Computed values

PBE gives WTaTi (#74) a calculated VBM–CBM gap of 0.00 eV.
GW (G0W0@PBE) predicts that wurtzite gallium mononitride (+3% biaxial strain in the (11-20) plane, other dimensions held) has a calculated VBM–CBM gap of 2.46 eV. Experimentally, unstrained GaN (wurtzite, P63mc) has a band gap of 3.4 eV (optical).
r2SCAN gives MgZnO2 (Pmc21) (-0.8% uniaxial strain along [100]) a calculated VBM–CBM gap of 2.64 eV. As measured, Mg0.5Zn0.5O (alloy) has a band gap of 4.5 eV (film).
HSE06 gives CuLiHBr (#156) a calculated VBM–CBM gap of 2.26 eV.
GFN1-xTB (tight binding) gives TiSi<sub>6</sub>C<sub>7</sub> (#160) (-1.5% biaxial strain in the (0001) plane) a calculated VBM–CBM gap of 0.29 eV.
PBEsol predicts that InLiTl<sub>2</sub>Cl<sub>6</sub> (#164) (at 6 GPa) has a calculated VBM–CBM gap of 2.95 eV.
PBE0 gives ScGaN2 (P-4m2) a calculated VBM–CBM gap of 3.71 eV.
PBE0@PBE gives GeSiC<sub>2</sub> (#160) (-0.5% biaxial strain in the (11-20) plane) a calculated VBM–CBM gap of 2.85 eV.
HSE06@PBE predicts that tetragonal zirconium(IV) oxide has a calculated VBM–CBM gap of 6.06 eV. Measurements on it find a band gap of 5.8 eV (tetragonal).
PBEsol predicts that Mg6InSn (P4/mmm) has a calculated VBM–CBM gap of 0.00 eV.
HSE06@PBE gives Mo<sub>2</sub>W<sub>2</sub>S<sub>7</sub>Se (#156) (-1.5% biaxial strain in the (0001) plane, other dimensions held) a calculated VBM–CBM gap of 1.18 eV.
PBEsol gives CoPt<sub>3</sub>Si<sub>4</sub> (#6) a calculated VBM–CBM gap of 0.00 eV.
HSE06@PBE predicts that a 2D sheet of BiSbS<sub>3</sub> (+1.5% biaxial strain in its plane) has a calculated VBM–CBM gap of 1.27 eV.
rSCAN gives Ni<sub>3</sub>Pt<sub>2</sub>Ru<sub>3</sub> (#99) a calculated VBM–CBM gap of 0.00 eV.
HSE06 predicts that wurtzite InN (P63mc) has a calculated VBM–CBM gap of 0.69 eV. In experiments on it, the band gap is 0.7 eV (photoluminescence).
PBE predicts that tetragonal barium metatitanate (+1% biaxial strain in the (001) plane) has a calculated VBM–CBM gap of 1.78 eV. In experiments on unstrained BaTiO3 (P4mm), the band gap is 3.25 eV.
PW91 gives Ti3Co3GeSi2 (P-62m) (+1.6% biaxial strain in the (0001) plane, other dimensions held) a calculated VBM–CBM gap of 0.00 eV.
PBE predicts that TiScH<sub>4</sub> (#166) has a calculated VBM–CBM gap of 0.00 eV.
PBEsol predicts that RhRu<sub>2</sub>YSi<sub>2</sub> (#65) (+1.12% shear strain between [100] and [001]) has a calculated VBM–CBM gap of 0.00 eV.
GW (G0W0@PBE) predicts that GaAlN2 (P3m1) (P3m1 order with 33% unlike pairs) has a calculated VBM–CBM gap of 3.88 eV.
r2SCAN predicts that VNbTa<sub>2</sub>O<sub>10</sub> (#6) has a calculated VBM–CBM gap of 1.73 eV.
PBEsol gives SnSiO4 (P21/c) (+2.4% biaxial strain in the (001) plane) a calculated VBM–CBM gap of 1.82 eV.
revPBE gives Nb<sub>2</sub>Zr<sub>3</sub>C<sub>5</sub> (#139) a calculated VBM–CBM gap of 0.00 eV.
PBE gives cubic perovskite PbMoO3 (Pm-3m) (on the lattice of BaMoO3) a calculated VBM–CBM gap of 0.00 eV.